First-principles data

[DSH] hexagonal NaRbLa2O4 (P-6m2, No. 187): calculated bandgap = 6.35 eV
[DFT-HSE06] tetragonal Fe9Co2Ni (P4/mmm, No. 123): calculated bandgap = 0.00 eV
[DFT (LDA)] γ-MoC (P-6m2), +2% uniaxial strain along [1-100], other dimensions held: calculated bandgap = 0.00 eV [lab value: unstrained MoC (NaCl type, Fm-3m): band gap 0 eV (a metal, no gap)]
[DFT-r2SCAN] triclinic Co2PdSe4 (P1, No. 1), P1 order: calculated bandgap = 0.00 eV
[DFT-HSE06] orthorhombic WMo2CrC4 (Amm2, No. 38): calculated bandgap = 0.00 eV
[DFT-r2SCAN] monoclinic Na2BaSrB2O6 (Cm, No. 8), -1% biaxial strain in the (100) plane: calculated bandgap = 4.45 eV
[DFT-HSE06] monoclinic AgRhSi2 (P2_1/m, No. 11) (remark: doubtful): calculated bandgap = 0.00 eV
[DFT-HSE06] rhombohedral sodium trichloride (NaCl3) (R-3m, No. 166), +1% uniaxial strain along [1-100], other dimensions held: calculated bandgap = 3.67 eV
[HSE06+D3(BJ)] monoclinic HfWS4 (C2/m, No. 12), on the lattice of HfTiS4: calculated bandgap = 0.00 eV
[vdW-DF2] NbSe2 (P63mc): calculated bandgap = 0.00 eV [lab value: NbSe2 (2H, P63/mmc): band gap 0 eV (a metal, no gap)]
[rev-vdW-DF2] rhombohedral PAt3 (R-3, No. 148): calculated bandgap = 1.30 eV
[DFT-PBEsol] rock-salt strontia: calculated bandgap = 3.21 eV [lab value: band gap 5.8 eV]
[HISS] CoPt3Ni3 (Imm2), on the lattice of CoAu3Ni3: calculated bandgap = 0.00 eV
[SCAN] W3MoS7Se, sheet: calculated bandgap = 1.75 eV
[DFT (LDA)] hexagonal HfIr6Ge6 (P6/mmm, No. 191): calculated bandgap = 0.00 eV
[HISS+SOC] Ti8MnWCo2 (C2/m): calculated bandgap = 0.00 eV
[DFT-HSE06] YTeSe2O (P4/nmm): calculated bandgap = 0.00 eV
[DFT-HSE06] Mg2HgSe2Te (Cm): calculated bandgap = 1.89 eV
[DFT-HSE06] orthorhombic Bi2PbO5 (Cmc2_1, No. 36), on the lattice of Bi2GeO5: calculated bandgap = 1.51 eV
[DFT-PBEsol] orthorhombic In4GaAs3Bi2 (Imm2, No. 44): calculated bandgap = 0.00 eV
[DFT-PBEsol] BiNiO3 (R3c), -1% uniaxial strain along [0001]: calculated bandgap = 0.00 eV [lab value: unstrained BiNiO3 (triclinic distorted perovskite, P-1): band gap 1.1 eV (powder, soft X-ray emission and absorption)]
[PBEsol+D3(BJ)] triclinic C17H22B10 (P-1, No. 2): calculated bandgap = 1.95 eV
[HSE06@PBE] Al4GaNP4 (Imm2), +2% uniaxial strain along [001]: calculated bandgap = 1.29 eV
[HSE06+D3] hexagonal GaAlSe2 (P-6m2, No. 187): calculated bandgap = 1.94 eV
[WC] TiNiCo6 (P4/mmm), P4/mmm order with 33% unlike pairs: calculated bandgap = 0.00 eV
[DFT-PBEsol] LaBi2 (P4/nmm): calculated bandgap = 0.00 eV
[rMS-RPBEl] tetragonal Lu2FeO4 (I4/mmm, No. 139): calculated bandgap = 0.00 eV
[PBE0] monoclinic Ag2Al2S3Te (C2, No. 5), -0.8% uniaxial strain along [001]: calculated bandgap = 3.30 eV
[LDA+U] trigonal ULa2O6 (P-3m1, No. 164): calculated bandgap = 2.42 eV
[DFT-HSE06] tetragonal Sn2TiO4 (P4_2/mbc, No. 135), +3% uniaxial strain along [110]: calculated bandgap = 2.03 eV [lab value: Sn2TiO4 (P42/mbc): optical gap 1.5 eV (roughly, the onset of the photovoltage, at an unstated temperature, by surface photovoltage spectroscopy, on a powder)]
[LDA (VWN)] NbPd5Si (P4/mmm): calculated bandgap = 0.00 eV
[DFT-HSE06] rhombohedral PdCo2Ni2Si10 (R3m, No. 160), at 3 GPa: calculated bandgap = 0.00 eV